DFT results

NaLiAuSb (Pmmn)
functional: r²SCAN+rVV10
volume: 22.6 Å³ per atom

Sc(CN2)Br (Pmma)
functional: r²SCAN
net moment: 0.00 μB per atom

MnVBO4 (Pnma)
functional: r²SCAN
density: 4.39 g/cm³
energy above competing phases: 24 meV/atom
cohesive energy: 6.07 eV/atom

U3Pd3Ga8 (C2/m)
functional: r²SCAN
volume: 18.5 Å³ per atom

Ir5Cu3 (P-6m2)
functional: r²SCAN
calculated band gap: 0.00 eV

KNiI4 (I4_1/a)
functional: r²SCAN+rVV10
volume: 39.8 Å³ per atom

Sr3Fe2O7 (Cmcm)
functional: r²SCAN
energy of formation: -2.43 eV per atom

KAuTe (P6_3/mmc)
functional: r²SCAN+rVV10
density: 6.64 g/cm³
energy above competing phases: -46 meV/atom
cohesive energy: 3.14 eV/atom
states at Fermi level: 0.019 per eV per atom

Y2NiOsC4 (Pmm2)
functional: r²SCAN
volume: 12.8 Å³ per atom

Ba8Co8O23 (Amm2)
functional: r²SCAN
energy of formation: -2.03 eV per atom

La2AsH3 (P-3m1)
functional: r²SCAN
bulk modulus: 74 GPa

Na2CdS2 (C2/m)
functional: r²SCAN
calculated band gap: 2.46 eV

LaNiPt4 (P-6m2)
functional: r²SCAN, harmonic
lowest optical phonon at Γ (negative if imaginary) by r2SCAN: 51 cm⁻¹
highest phonon at Γ without the LO shift by r2SCAN: 230 cm⁻¹
lowest phonon among the waves that double the cell (negative if imaginary) by r2SCAN: 13 cm⁻¹
most imaginary phonon (negative, or 0 if there is none) by r2SCAN: 0 cm⁻¹
top of the phonon spectrum by r2SCAN: 252 cm⁻¹
mean phonon frequency by r2SCAN: 122 cm⁻¹

LiMnO2 (I4_1/amd)
functional: r²SCAN+U+rVV10
volume: 8.8 Å³ per atom
experimental value: LiMnO2 (Pmmn): volume 9.23 Å³/atom (diffraction)

Ni3PtO6 (R3)
functional: r²SCAN
largest atomic moment: 1.58 μB
magnetisation: 0.00 T
lead of parallel spins over the best other order: -8 meV per magnetic atom

Ba2SrY4O9 (R3)
functional: r²SCAN
net moment: 0.00 μB per atom